compound & symmetry & case & method & remark & result & measured \\
\hline
monoclinic Ga2AlInSe6 & Cm, monoclinic & - & MS2 & - & theoretical minimum vertical band gap 1.277 eV & - \\
Al$_4$N$_3$P & P$\bar{4}$3m, #215 & +1.5% biaxial strain in the (001) plane & DFT-r2SCAN & doubtful: the gap is so narrow that the bands may be crossed or inverted & theoretical minimum vertical band gap 0.153 eV & - \\
LiCuInAlTe$_4$ & I$\bar{4}$, #82 & +3% uniaxial strain along [110] & HSEsol & - & theoretical minimum vertical band gap 1.987 eV & - \\
Ba$_4$PBiO & I4mm, #107 & - & DFT-HSE06 & - & theoretical minimum vertical band gap 1.118 eV & - \\
PoCl & C2/m, #12 & +0.75% biaxial strain in the (001) plane & HSE06+D3(BJ) & - & theoretical minimum vertical band gap 1.011 eV & - \\
Mg3STe2 & P-3m1 & - & WC & - & theoretical minimum vertical band gap 1.170 eV & - \\
Cs2CaZn2Se3S & Cm & on the lattice of Cs2SrZn2Se3S & DFT-HSE06 & - & theoretical minimum vertical band gap 2.841 eV & - \\
gallium aluminum nitride GaAl$_2$N$_3$ & P3m1, #156 & at 4.5 GPa & r²SCAN0 & - & theoretical minimum vertical band gap 5.582 eV & GaAl2N3 (alloy, P63mc): band gap = 4.87 eV (film, optical transmittance and reflectance) \\
CdHgZn4Te6 & P3m1 & - & DSH+SOC & - & theoretical minimum vertical band gap 1.247 eV & - \\
silver aluminum indium telluride Ag$_3$AlIn$_2$Te$_6$ & C2, #5 & - & DFT-HSE06 & - & theoretical minimum vertical band gap 0.883 eV; hole effective mass (harmonic mean over directions) 0.223 m0 & - \\
RbC$_2$N$_2$Br & C2/m, #12 & - & GW (G0W0 from HSE06) & - & theoretical minimum vertical band gap 8.769 eV & - \\
SrBeAsH & P3m1 & - & DFT-HSE06 & - & theoretical minimum vertical band gap 3.088 eV & - \\